Calculated properties

We ran r2SCAN on Na2La2Zr3O10 [I4/mmm, no. 139] and found that its calculated energy band gap is 3.9 eV.
We ran PBEsol on Sn2GeSiO8 [Cmm2, no. 35] (ε = -4.5% along [001], all other strain components zero) and found that its calculated energy band gap is 2.1 eV.
When Li4Sr [P63/mmc, no. 194] (ε = +2.4% along [0001], all other strain components zero) is calculated with WC, the calculated energy band gap is 0.0 eV.
When In5AlN6 [P-4m2, no. 115] is calculated with r2SCAN, the calculated energy band gap is 0.3 eV.
We ran HSE06 on pyrochlore Y2Mn2O7 (FM) and found that its calculated energy band gap is 2.7 eV.
When Al3InN4 [Amm2, no. 38] (Imm2 ordered phase) is calculated with r2SCAN, the calculated energy band gap is 2.4 eV.
When In2AsN [P-4m2, no. 115] (biaxial ε_∥ = -1%, (001) plane) is calculated with PBE+D3(BJ), the calculated energy band gap is 0.0 eV.
When TlScS2 [P63/mmc, no. 194] (biaxial ε_∥ = -1%, (0001) plane) is calculated with HSE06, the calculated energy band gap is 1.3 eV. In experiments on unstrained TlScS2 (P63/mmc), the band gap is 1.51 eV (optical).
When tantalum(V) oxide [Pbam, no. 55] is calculated with HSE06@PBE, the calculated energy band gap is 4.8 eV. In the lab, Ta2O5 (phase not stated) shows a band gap of 4.0 eV.
When La3YO6 [Pm, no. 6] (biaxial ε_∥ = -1.5%, (001) plane) is calculated with HSE06@PBE, the calculated energy band gap is 5.5 eV.
When Mg2SSe [P-4m2] is calculated with HSE03, the calculated energy band gap is 3.6 eV.
When SnGeS2 [Pmn21, no. 31] (under an applied pressure of 4 GPa) is calculated with GW (G₀W₀@PBE), the calculated energy band gap is 0.9 eV.